Computed values

Task: estimate the DFT-PBE result for FeO (Fm-3m) (+1% biaxial strain in the (001) plane).
Answer: magnetic moment per atom 2.0 Bohr magnetons per atom

Q: What does GW (G₀W₀@PBE) give for wurtzite beryllium monoxide (sheared by +2.25% between the [0001] and [11-20] axes)?
A: The theoretical Eg is 10.3 eV.
As measured, unstrained BeO (P63mc) has a band gap of 10.4 eV.

Q: What does DFT-PBEsol give for Ge1 Ni2 Pt1 Si2 (Pm)?
A: The average first-shell bond length around the Pt site is 2.594 angstrom.

Task: estimate the DFT-PBE result for Co4 Fe3 Pd5 (Pmmm).
Answer: D_calc 9.797 g/cc, avg. NN distance rNN 2.607 angstrom, cell parameter a 3.740 angstrom, unit-cell edge length b 3.782 angstrom, cell parameter along the c axis 11.21 angstrom and average of the 12 shortest interatomic distances from the Pd site 2.665 angstrom

Q: What does DFT-PBEsol give for Ti3Al5 (Pmmm) (-1% uniaxial strain along [100])?
A: The theoretical Eg is 0.0 eV.

Q: What does DFT-PBEsol give for Ga1 In1 N1 Sb1 (R3m) (biaxial ε∥ = +2.4%, (0001) plane)?
A: The cell parameter a is 3.971 angstrom, the cell parameter along the c axis is 19.46 angstrom, the D_calc is 6.004 g/cc, the avg. NN distance rNN is 2.197 angstrom, the shortest bond length from Sb to its first coordination sphere is 2.581 angstrom and the longest Sb bond length in the first coordination shell is 2.850 angstrom.

Q: What does DFT-PBEsol give for L12 PdAu3?
A: The B0 is 183 GPa.

Task: estimate the DFT-PBE result for B2 TiRu (biaxial ε∥ = +3.6%, (111) plane).
Answer: cell parameter a 3.125 angstrom, D_calc 8.129 g/cc, avg. NN distance rNN 2.586 angstrom, shortest bond length from Ru to its first coordination sphere 2.586 angstrom, longest Ru bond length in the first coordination shell 2.745 angstrom and strain perpendicular to the (111) plane -3.071 %
When unstrained TiRu (Pm-3m) is measured, a = 3.06 Å.

Q: What does DFT (LDA) give for D03 Fe3Ge?
A: The volume per atom is 11 Å3/atom.
Experiment gives Fe3Ge (P63/mmc) a volume of 12.21 Å³/atom (diffraction).

Q: What does TASK give for As1 B3 Sb2 (Imm2)?
A: The average electron effective mass is 0.28 mₑ.

Q: What does optB88-vdW give for La3Ti2N3O4 (Immm) (remark: doubtful: it includes the strain energy of another functional's geometry)?
A: The formation energy from the elements is -2.8 eV/atom.

Task: estimate the optB86b-vdW result for ordered Ge0.25Si0.75O2 (P-4).
Answer: theoretical Eg 5.1 eV

Task: estimate the Tersoff (force field) result for ordered Ge0.75Si0.25 (P-6m2) (remark: without LO-TO splitting).
Answer: highest phonon wavenumber at q = 0 (without LO–TO splitting) 498 cm^-1

Task: estimate the vdW-DF-cx result for Li2 Pb1 S5 Sn1 (P3m1).
Answer: electronic density of states near the Fermi level (within about 0.2 eV) 0.343 states/eV per atom

Q: What does PBE+D3(BJ) give for a 2D sheet of ordered Cd0.5Mg0.5Cl2 (both in-plane lattice constants changed by +0.8%)?
A: The theoretical direct band gap is 4.204 eV.

Task: estimate the GLLB-SC result for ordered In0.25Al0.75N (P3m1) (pressure: 5 GPa).
Answer: reciprocal of the direction-averaged inverse hole effective mass 0.855 mₑ